DFT results

formula; symmetry; system; functional; remark; result; lab value
monoclinic SnAgNaBaSe₄; C2, #5; at 2 GPa; PBE; -; "maximum first-shell Ba–neighbour separation r_max 3.446 angstrom; ΔV/V0 -5.934 %"; -
orthorhombic tridymite (silica); C222₁, #20; -0.75% uniaxial strain along [100]; rigid-ion Morse (force field); -; average volume per atom 15.0 Å3/atom; unstrained SiO2 (C2221): volume = 15.08 Å³/atom (diffraction)
tetragonal HgCd₂S₃; I4̄m2, #119; -; r2SCAN; without LO-TO splitting; maximum zone-center phonon frequency (no LO-TO splitting) 283 cm^-1; -
trigonal Zr₂VY; P3m1, #156; on the lattice of YHfZr2; LDA; -; net spin moment 0.36 Bohr magnetons per atom; -
rhombohedral ZrHfAl₄C₅; R3m, #160; -1% biaxial strain in the (11-20) plane; SevenNet-l3i5 (machine-learned potential); -; "strain energy per atom 2.919 meV atom⁻¹; avg. in-plane stress (+ = tension) -3.905 GPa"; -
rhombohedral sodium niobate; R3m, #160; +2.4% biaxial strain in the (11-20) plane; PBE; -; average volume per atom 13.2 Å3/atom; unstrained NaNbO3 (Pbcm): volume = 11.89 Å³/atom (diffraction)
cubic AlRuMnTa; F4̄3m, #216; -1.5% biaxial strain in the (001) plane; PET-OMat-S (machine-learned potential); -; average volume per atom 14.0 Å3/atom; -
trigonal Ge₂BiInS₅; P3m1, #156; -; r2SCAN+rVV10+SOC; -; average volume per atom 22.4 Å3/atom; -
monoclinic SnAl₄O₈; C2/m, #12; -1.5% biaxial strain in the (001) plane; PBEsol; -; average volume per atom 10.4 Å3/atom; -
monoclinic Al₂GaInAs₂Sb₂; Cc, #9; -; SevenNet-l3i5 (machine-learned potential); -; ΔEf -0.25 eV per atom; -
C; R-3m; +1% uniaxial strain along [11-20], other dimensions held; rVV10; without LO-TO splitting; maximum zone-center phonon frequency (no LO-TO splitting) 1540 cm^-1; unstrained C (diamond, Fd-3m): highest zone-centre phonon = 1332.3 cm⁻¹ (Raman)
Zr3Se2S4; P-1; +0.5% biaxial strain in the (001) plane; PBE+D3(BJ); doubtful; me* 0.52 m0; -
tetragonal ordered Mg₀.₅Zn₀.₅O; P4/mmm, #123; +1% biaxial strain in the (001) plane; HSE06@PBE; -; calculated minimum vertical band gap 4.109 eV; Mg0.5Zn0.5O (alloy, P63mc): band gap = 4.5 eV (film)
monoclinic CoIrGeSi; P2₁, #4; +1.5% uniaxial strain along [100]; PBE; -; "strain energy per atom 0.998 meV atom⁻¹; uniaxial normal stress (compression negative) 1.533 GPa"; -
hexagonal ordered AlSe₀.₅S₀.₅; P6̄m2, #187; +1.5% biaxial strain in the (0001) plane; r2SCAN+D4; -; harmonic mean of the directional hole effective masses 0.531 m0; -
trigonal Nb₃Al₃C₄; P3m1, #156; at 5 GPa; MACE-MPA-0 (machine-learned potential); -; average volume per atom 12.4 Å3/atom; -
monoclinic Sn₂Si₃GeN₈; Pm, #6; -; PET-MAD-S 1.6 (machine-learned potential); -; average volume per atom 12.5 Å3/atom; -
orthorhombic Gd₂OSe₂; Pnma, #62; -; PBEsol; -; average volume per atom 21.9 Å3/atom; volume = 22.22 Å³/atom (153 K, diffraction)
monoclinic NiFeCu₂O₄; P2/c, #13; -; PBE+U; -; ΔEf -1.17 eV per atom; -
tetragonal NiPtMn₆; P4/mmm, #123; -; PBEsol; -; ΔEf -0.04 eV per atom; -
MoSeTe; P-6m2; -2.25% biaxial strain in the (0001) plane; PBE+D3(BJ); -; "strain energy per atom 14.12 meV atom⁻¹; avg. in-plane stress (+ = tension) -4.676 GPa"; -
monoclinic In₂Al₂As₃Bi; Pm, #6; -; r2SCAN; -; mean distance between the bismuth site and the 4 closest atoms 2.742 angstrom; -
trigonal ordered Ga₀.₇₅Al₀.₂₅N; P3m1, #156; -; PBEsol; -; average volume per atom 11.1 Å3/atom; -
trigonal MoTaSe₂Te₂; P3m1, #156; -; TPSS; -; average DOS within approximately ±0.2 eV of the Fermi level 0.517 states/eV per atom; -